Calculated properties

Crystal & Space group & System & Functional & Remark & Result & lab value \\
\hline
Pb3Si6C & Imm2, #44 & - & optB86b-vdW & - & calculated band gap Eg 0.00 eV & - \\
GaB2As2Sb & Imm2, #44 & -0.5% equibiaxial strain in (100) & PET-OMat-S (machine-learned potential) & - & volume 18.1 Å³/atom & - \\
ordered Ba0.5Sr0.5TiSn2O6 & I4mm, #107 & +2% equibiaxial strain in (001) & DFT-PBEsol & - & directionally averaged hole effective mass (harmonic mean) 1.183 m_0; strain-induced change in total energy 6.334 meV atom⁻¹; average in-plane normal stress (+ tensile, − compressive) 4.335 GPa & - \\
Mg3Al & I4/mmm, #139 & - & DFT-PBEsol & - & formation enthalpy 0.02 eV atom⁻¹ & - \\
In6Ga2N & Fm-3m, #225 & lattice fixed to that of Sc6Ga2N & vdW-DF-cx & doubtful & N(E) within ~0.2 eV of EF 0.281 states/eV per atom & - \\
Pd2CuGa & P4/mmm & +1.6% biaxial strain in the (001) plane & HISS & - & calculated band gap Eg 0.00 eV & - \\
CuCrO2 & P6_3/mmc, #194 & - & rigid-ion Morse (force field) & - & volume 11.2 Å³/atom & volume = 10.92 Å³/atom (diffraction) \\
Na2SiSe3 & Cmc2_1, #36 & -1% equibiaxial strain in (001) & hybrid DFT (HSE06) & - & unit-cell edge length a 13.45 Å; unit-cell parameter b 8.013 Å; c 6.134 Å; density ρ 3.125 g/cm3; average nearest-neighbor distance 2.457 Å; shortest Na–neighbor distance in the first coordination shell 2.888 Å & - \\
Sc2SeO5 & Aem2 & - & r²SCAN+rVV10 & doubtful: it includes the strain energy of another functional's geometry & formation enthalpy -2.74 eV atom⁻¹ & - \\
Sr4AgAuO6 & Cmcm & at 20 GPa & PET-OMAD-S (machine-learned potential) & - & volume 13.0 Å³/atom & - \\
SrPS4 & P-1, #2 & - & TASK & - & directionally averaged hole effective mass (harmonic mean) 0.808 m_0 & - \\
AlB2-type PuB2 & - & uniaxial ε_[0001] = +3%, ε⊥ = 0 & PET-OMat-S (machine-learned potential) & not the ground state & strain-induced change in total energy 7.883 meV atom⁻¹; σ_uniaxial (tensile > 0) 7.140 GPa & - \\
AuPTe2 & Pm, #6 & - & vdW-DF3-opt2 & - & N(E) within ~0.2 eV of EF 0.369 states/eV per atom; Fermi-surface average of vF 5.142 10⁵ m/s & - \\
Zn3Se2S & Pm, #6 & - & DFT (r2SCAN) & - & formation enthalpy -0.88 eV atom⁻¹ & - \\
Mg3BN3 & P4/mmm, #123 & +1% strain applied along the [001] axis & DFT (r2SCAN) & - & volume 10.7 Å³/atom & unstrained Mg3BN3 (P63/mmc): volume = 12.46 Å³/atom (diffraction) \\
Cu4O3 & I41/amd & -0.8% biaxial strain in the (110) plane & DFT-PBEsol & doubtful & strain-induced change in total energy 0.459 meV atom⁻¹; average in-plane normal stress (+ tensile, − compressive) -0.782 GPa & - \\